Simulation summary

When YGaAl<sub>2</sub>N<sub>4</sub> (space group Pmm2, orthorhombic) (+3.6% uniaxial deformation along [010], cell otherwise fixed) is calculated with DFT-PBEsol, the ε(0) is 11.8. When wurtzite CdS ((0001) plane strained biaxially by +1.5%) is calculated with M06, the computed minimum vertical band gap is 2.604 eV. In experiments on unstrained CdS (P63mc), the band gap is 2.42 eV (bulk). When La<sub>4</sub>PdPtSi<sub>6</sub> (space group C2, monoclinic) is calculated with MACE-MPA-0 (machine-learned potential), the arithmetic mean of the Voigt and Reuss shear moduli is 48.69 GPa, the Young's modulus E in the Hill approximation is 123.3 GPa, the highest zone-center phonon frequency of the computed cell is 369.7 cm^-1, the energy relative to the composition-weighted average of La<sub>2</sub>PdSi<sub>3</sub> and La<sub>2</sub>PtSi<sub>3</sub> in their Imm2 forms is -1.450 meV per atom, the Voigt-Reuss-Hill Poisson ratio ν<sub>VRH</sub> is 0.266 and the speed of sound (longitudinal, polycrystalline) is 4.848 km s⁻¹. We ran DFT-r2SCAN on half-Heusler TiPtGe (space group F-43m) and found that its atomic volume is 17.6 A^3/atom. We ran DFT-HSE06 on CsBrF<sub>6</sub> (space group R-3m, rhombohedral) ((11-20) plane strained biaxially by +1.5%) and found that its atomic volume is 20.7 A^3/atom. In experiments on unstrained CsBrF6 (R-3), the volume is 17.48 Å³/atom (diffraction). When ordered SrMnSn<sub>0.75</sub>Ge<sub>0.25</sub> (space group I4mm, tetragonal) is calculated with DFT-HSE06 (remark: not the ground state; doubtful), the atomic volume is 28.3 A^3/atom. When BiSeO (space group I4/mmm, tetragonal) (pressure: 2 GPa) is calculated with DFT-PBEsol, the lowest zone-centre optic mode frequency (negative when imaginary) is 52.56 cm^-1. We ran r²SCAN+SOC on Cs2ZnGeTe4 (space group I-42m) and found that its formation energy per atom is -0.74 eV/atom. When SnSe<sub>2</sub> (space group Fd-3m, cubic) is calculated with HSE06+D3(BJ) (remark: doubtful: it includes the strain energy of another functional's geometry), the formation energy per atom is -0.43 eV/atom. Experimentally, SnSe2 (P-3m1) has a formation enthalpy of -120 kJ/mol, or -0.43 eV/atom (298 K, thermochemical tables). We ran DFT-r2SCAN on ordered In<sub>0.75</sub>Ga<sub>0.25</sub>P<sub>0.25</sub>Sb<sub>0.75</sub> (space group Amm2, orthorhombic) and found that its formation energy per atom is -0.19 eV/atom. When Ca<sub>3</sub>AsF<sub>3</sub> (space group P2<sub>1</sub>/m, monoclinic) is calculated with r²SCAN+D3(BJ)-ATM, the lowest zone-centre optic mode frequency (negative when imaginary) is -102.8 cm^-1. When CaBi<sub>2</sub>HfO<sub>6</sub> (space group R3, rhombohedral) ((0001) plane strained biaxially by -1.2%) is calculated with DFT-PBEsol, the atomic volume is 14.5 A^3/atom. When Pb<sub>2</sub>GeTe<sub>2</sub>F<sub>2</sub> (space group P-4m2, tetragonal) (constrained to the Ba<sub>2</sub>GeTe<sub>2</sub>F<sub>2</sub> lattice) is calculated with LC-ωPBE, the computed VBM–CBM gap is 4.41 eV. We ran r²SCAN+D3(BJ)-ATM on ordered Ti<sub>0.5</sub>Zr<sub>0.5</sub>SnAs (space group P4mm, tetragonal) and found that its near-Fermi-level density of states (DOS, window half-width ≈ 0.2 eV) is 0.446 states/eV per atom. We ran DFT-PBEsol on MgHfPd<sub>2</sub> (space group Fm-3m, cubic) and found that its near-Fermi-level density of states (DOS, window half-width ≈ 0.2 eV) is 0.580 states/eV per atom, its Fermi-surface average of v<sub>F</sub> is 5.961 10⁵ m/s, its isotropically averaged Drude plasma energy is 5.947 eV and its direction-averaged resistivity scaling figure of merit (ρ<sub>0λ</sub>) is 8.904 10⁻¹⁶ Ω m². When TaW<sub>3</sub>Nb<sub>2</sub> (space group Cmm2, orthorhombic) is calculated with DFT-r2SCAN, the atomic volume is 16.9 A^3/atom.